Na3BiO(OH)4·2H2O (P-1): theory against experiment

### Volume
| source | value | notes |
|---|---|---|
| measured | 10.13 Å³/atom | diffraction |
| r2SCAN+rVV10 | 9.49 Å³/atom | calculated |